First-principles data

Within PBE, 10H-SiC (P3m1) is found to have a volume per atom of 11 Å3/atom. Experiment gives it a volume of 10.34 Å³/atom (diffraction).

Within PBEsol, titanium aluminium carbide 312 MAX phase (biaxially strained by -1% in the (0001) plane) is found to have a density of states N(E) averaged over approximately E_F ± 0.4 eV of 0.326 states/eV per atom, a total energy per atom referenced to zero strain of 3.360 meV atom⁻¹ and an average in-plane normal stress (+ tensile, − compressive) of -4.326 GPa.